| Crystal | Symmetry | Case | Method | Remark | Result | expt. |
|---|---|---|---|---|---|---|
| VCuTlCl₅ | C2/c | - | r2SCAN+SOC | - | Cu orbital magnetic moment (spin quantization axis along [1 0 0.47]) 0.022 Bohr magnetons; V orbital magnetic moment (spin quantization axis along [1 0 0.47]) -0.036 Bohr magnetons | - |
| Zn₂Au₂AgCa | P3̄m1 | recoil-free γ-ray resonance absorption by gold-197 | DFT-r2SCAN | - | ΔEQ(Au) 1.95 mm/s; EFG tensor eigenvalue Vzz for Au 18.4 ×10²¹ V/m²; ηQ(Au) 0.00 | - |
| IGZO | R3m | Pt_Zn defect, growth conditions giving the lowest defect formation energy | r2SCAN with HSE06 band edges | - | energy of defect formation with the Fermi level at the gap centre 1.85 eV | - |
| Y2TiIr3 | P63/mmc | - | DFT-r2SCAN | - | EFG tensor eigenvalue Vzz for Ir 31.3 ×10²¹ V/m²; ηQ(Ir) 0.31; Ir quadrupolar coupling magnitude 618 MHz; highest ν_NQR(Ir) 314 MHz | - |
| TiCo2Ga5 | I4/mmm | - | r2SCAN+SOC | - | orbital moment μL of Co for spins parallel to the c axis 0.009 Bohr magnetons; Co orbital magnetic moment (spin quantization axis along a) 0.010 Bohr magnetons | - |
| β-silver vanadium trioxide | Cm | C_O defect, 2a site (0.43, 0, 0.85), in equilibrium with the host's decomposition products | r2SCAN with HSE06 band edges | - | energy of formation for net charge +4 with the electron chemical potential at the VBM 1.18 eV; energy of formation for net charge +3 with the electron chemical potential at the VBM 1.86 eV; energy of formation for net charge +2 with the electron chemical potential at the VBM 3.02 eV | - |
| CsVS₂O₈ | P3̄ | 300 K | r2SCAN+U | - | κ_lat (a axis) 2.7 W m⁻¹ K⁻¹; LTC along the b-axis 2.7 W m⁻¹ K⁻¹ | - |
| Cu6MnWSe8 | P-4m2 | - | r2SCAN+SOC | - | magneto-crystalline anisotropy energy density K_MCA -0.046 MJ/m³; MCA energy -0.10 meV per magnetic atom | - |
| InMgAgSe₃ | Cm | - | r2SCAN+rVV10 | - | one-dimensional rms displacement of Ag atoms at 0 K 0.058 Å; one-dimensional rms displacement of Mg atoms at 0 K 0.062 Å; one-dimensional rms displacement of In atoms at 0 K 0.044 Å; one-dimensional rms displacement of Se atoms at 0 K 0.048 Å | - |
| MnNa₂Ge₂Se₆ | I4/mcm | - | r2SCAN+SOC | - | magneto-crystalline anisotropy energy density K_MCA -0.011 MJ/m³; MCA energy -0.020 meV per magnetic atom | - |
| InKFr₂Br₆ | Fm3̄m | - | r2SCAN+SOC | - | SOC-induced split-off energy of the valence band 0.29 eV | - |
| Pb(001) coating on OsB₂(110) | - | - | r2SCAN+rVV10 | - | adhesion work (no more than twice the surface energy of the metal) 1.05 J/m2 | - |
| VIn₂Cl₂F₂ | C2/m | - | r2SCAN+SOC | - | V orbital magnetic moment (spin quantization axis along [1 −0.06 −0.94]) -0.023 Bohr magnetons; V orbital magnetic moment (spin quantization axis along [0.56 0.03 1]) -0.025 Bohr magnetons | - |
| AuPtCaSr | Amm2 | - | DFT-r2SCAN | - | EFG tensor eigenvalue Vzz for Pt -11.1 ×10²¹ V/m²; ηQ(Pt) 0.44; EFG tensor eigenvalue Vzz for Au 20.9 ×10²¹ V/m²; ηQ(Au) 0.04; Au quadrupolar coupling magnitude 276 MHz; highest ν_NQR(Au) 138 MHz | - |
| IrCr₃Hf₂ | P6₃/mmc | - | DFT-r2SCAN | - | EFG tensor eigenvalue Vzz for Ir -12.5 ×10²¹ V/m²; ηQ(Ir) 0.36; Ir quadrupolar coupling magnitude 246 MHz; highest ν_NQR(Ir) 126 MHz | - |
| Pr(0001) [P6₃/mmc]/GaN(111)A [F4̄3m] junction | - | - | r2SCAN+rVV10 | this method failed a lab check: work of separation | work per unit area to separate the interface into two free surfaces 3.53 J/m2 | - |
| Sr6Mg23 | Fm-3m | - | DFT-r2SCAN | - | intraband plasma frequency 2.43 eV; r.m.s. Fermi speed 3.36 ×10⁵ m/s; resistivity–mean free path product (ρλ) 31.2 ×10⁻¹⁶ Ω m²; spin polarisation of the current -4 % | - |
| OsVTa₆ | I4/mmm | recoil-free γ-ray resonance absorption by osmium-189 | DFT-r2SCAN | - | osmium nuclear quadrupole coupling e²Qq -1.32 mm/s; EFG tensor eigenvalue Vzz for Os -1.86 ×10²¹ V/m²; ηQ(Os) 0.00 | - |
| VTl₂Cl₆ | I4/mmm | - | r2SCAN+U+rVV10 | - | energy separation between the spin-up and spin-down valence band maxima 0.29 eV; energy of the other spin channel's band edge above the conduction band minimum 0.81 eV | - |
| ScFe₂Sr₃O₉ | P3̄m1 | - | DFT-r2SCAN | - | Curie temp. 255 K; spin-wave stiffness constant D 316 meV Å²; micromagnetic exchange constant 5.0 pJ/m | - |
| Ca5Pd2Sn | I4/mcm | - | DFT-r2SCAN | - | EFG tensor eigenvalue Vzz for Pd -7.21 ×10²¹ V/m²; ηQ(Pd) 0.04; Pd quadrupolar coupling magnitude 115 MHz; highest ν_NQR(Pd) 34.5 MHz; EFG tensor eigenvalue Vzz for Sn 1.91 ×10²¹ V/m²; ηQ(Sn) 0.00 | - |
| C₁₃H₁₃N₃O₅ | P1̄ | - | r2SCAN+rVV10 shifted to the HSE06 gap | - | index of refraction n for 589 nm light 3.12 | - |
| MnNb₂Si₃ | P6₃/mmc | - | r2SCAN+SOC | - | magneto-crystalline anisotropy energy density K_MCA -0.020 MJ/m³; MCA energy -0.0099 meV per magnetic atom | - |
| Lu2W3O12 | Pbcn | - | DFT-r2SCAN | - | r.m.s. amplitude of vibration of oxygen parallel to the a axis at 298 K 0.167 Å; RMS atomic displacement (O, b axis, 298 K) 0.170 Å; O c-axis RMS displacement at 298 K 0.164 Å | - |
| CuCaSb | P6₃/mmc | Nd_Ca defect | DFT-HSE06 | further charges may be stable; 4f levels left out | E(0/1+) - E_VBM 0.03 eV; donor ionization energy (0/1+) 0.26 eV | - |
| PdCoZr₆ | I4/mmm | - | r2SCAN+SOC | - | magneto-crystalline anisotropy energy density K_MCA -0.073 MJ/m³; MCA energy -0.075 meV per magnetic atom | - |
| silver(II) sulphate | P1̄ | 300 K | DFT-r2SCAN | - | median τ of heat-carrying phonons along the direction of lowest κ 7.2 ps | - |
| SnS₀.₇₅Te₀.₂₅ | Pnma | randomly substituted solid solution | DFT-HSE06 | - | computed bowing parameter b of the energy gap -0.14 eV | - |
| Co₆Mn₅Cr | Immm | - | r2SCAN+SOC | - | magneto-crystalline anisotropy energy density K_MCA 0.069 MJ/m³; MCA energy 0.0051 meV per magnetic atom; μ₀H_K 0.093 T; dimensionless magnetic hardness (κ) 0.16; upper bound on (BH)_max 132 kJ/m³ | - |
| IrCaGe | P2₁/c | - | DFT-r2SCAN | - | EFG tensor eigenvalue Vzz for Ir 18.0 ×10²¹ V/m²; ηQ(Ir) 0.87 | - |
| thallium gallium ditelluride | I4/mcm | - | optB86b-vdW | - | computed E_gap 0.28 eV | band gap = 0.84 eV (thermal gap from electrical transport) |
| double perovskite IrLuBa₂O₆ | - | - | DFT-r2SCAN | - | spin-wave stiffness constant D 419 meV Å²; micromagnetic exchange constant 2.4 pJ/m | - |